Computed values

GGA-PBEsol run on tetragonal ScAl₂N₃ (No. 119) (remark: without LO-TO splitting) finished: highest optical phonon frequency at Γ = 745 1/cm
MACE-MPA-0 (machine-learned potential) run on tetragonal NiRhAl₂ (No. 123) (remark: without LO-TO splitting) finished: highest optical phonon frequency at Γ = 333 1/cm
GGA-PBEsol run on trigonal ScYAlN₃ (No. 156) (remark: without LO-TO splitting) finished: highest optical phonon frequency at Γ = 662 1/cm
PET-OMAD-S (machine-learned potential) run on tetragonal AGS (remark: without LO-TO splitting) finished: highest optical phonon frequency at Γ = 349 1/cm [measured: highest zone-centre phonon 368.3 cm⁻¹ (E(TO) mode)]
GGA-PBEsol run on AgPt (P-3m1) (remark: without LO-TO splitting) finished: highest optical phonon frequency at Γ = 186 1/cm
GGA-PBEsol run on fluorite-type SrCl2 (Fm-3m) (remark: without LO-TO splitting) finished: highest optical phonon frequency at Γ = 180 1/cm
PET-OMat-S (machine-learned potential) run on α-elemental tin, uniaxial ε_[111] = +2%, ε⊥ = 0 (remark: without LO-TO splitting) finished: highest optical phonon frequency at Γ = 174 1/cm [measured: Sn (alpha-Sn, diamond structure, Fd-3m): highest zone-centre phonon 197 cm⁻¹ (film, Raman spectroscopy)]
GGA-PBEsol run on alpha-beryllium sulphate (remark: without LO-TO splitting) finished: highest optical phonon frequency at Γ = 1093 1/cm
GGA-PBEsol run on rhombohedral BGaP₂ (No. 160) (remark: without LO-TO splitting) finished: highest optical phonon frequency at Γ = 723 1/cm
GGA-PBEsol run on cubic VFe₂Cd (No. 225) (remark: doubtful; without LO-TO splitting) finished: highest optical phonon frequency at Γ = 258 1/cm
GGA-PBEsol run on Cr3Ge (Pm-3n) (remark: without LO-TO splitting) finished: highest optical phonon frequency at Γ = 331 1/cm
PET-MAD-S 1.6 (machine-learned potential) run on AlB2-type hafnium diboride, at 5 GPa (remark: without LO-TO splitting) finished: highest optical phonon frequency at Γ = 800 1/cm
PET-OMAD-S (machine-learned potential) run on A15 V3Si (Pm-3n) (remark: without LO-TO splitting) finished: highest optical phonon frequency at Γ = 353 1/cm
EAM (force field) run on tetragonal MoCoNiCu (No. 119) (remark: without LO-TO splitting) finished: highest optical phonon frequency at Γ = 278 1/cm
PET-OMat-S (machine-learned potential) run on B2 CoGa (Pm-3m) (remark: without LO-TO splitting) finished: highest optical phonon frequency at Γ = 227 1/cm
GGA-PBEsol run on MgO (Fm-3m), at 1.5 GPa (remark: without LO-TO splitting) finished: highest optical phonon frequency at Γ = 395 1/cm [measured: MgO (rocksalt, Fm-3m) at ambient pressure: highest zone-centre phonon 396 cm⁻¹ (single crystal, 300 K, infrared spectroscopic ellipsometry)]
PET-OMat-S (machine-learned potential) run on NaCl-type lanthanum monosulphide, (001) plane strained biaxially by -2.4%, remaining dimensions unchanged (remark: without LO-TO splitting) finished: highest optical phonon frequency at Γ = 285 1/cm
PET-OMAD-S (machine-learned potential) run on hcp magnesium metal (No. 194), at 2 GPa (remark: without LO-TO splitting) finished: highest optical phonon frequency at Γ = 274 1/cm [measured: Mg (hcp, P63/mmc) at ambient pressure: highest zone-centre phonon 7.23 THz (290 K, Γ3+ mode, from force-constant fit to measured phonon data)]
GGA-PBEsol run on rocksaline MgMoN₂ (remark: without LO-TO splitting) finished: highest optical phonon frequency at Γ = 781 1/cm
EAM (force field) run on monoclinic TiMo₃ (No. 10) (remark: without LO-TO splitting) finished: highest optical phonon frequency at Γ = 298 1/cm
GGA-PBEsol run on zinc-blende BeSe (F-43m), +0.75% uniaxial strain along [111] (remark: without LO-TO splitting) finished: highest optical phonon frequency at Γ = 507 1/cm [measured: BeSe (F-43m): highest zone-centre phonon 501 cm⁻¹ (film, Raman scattering)]
PET-OMAD-S (machine-learned potential) run on CdHgS2 (P-4m2) (remark: without LO-TO splitting) finished: highest optical phonon frequency at Γ = 277 1/cm
PET-OMAD-S (machine-learned potential) run on orthorhombic Si₂N₂O (disilicon dinitride oxide) (No. 36), at 4 GPa (remark: without LO-TO splitting) finished: highest optical phonon frequency at Γ = 1060 1/cm
r²SCAN run on hcp rhenium (No. 194) (remark: without LO-TO splitting) finished: highest optical phonon frequency at Γ = 116 1/cm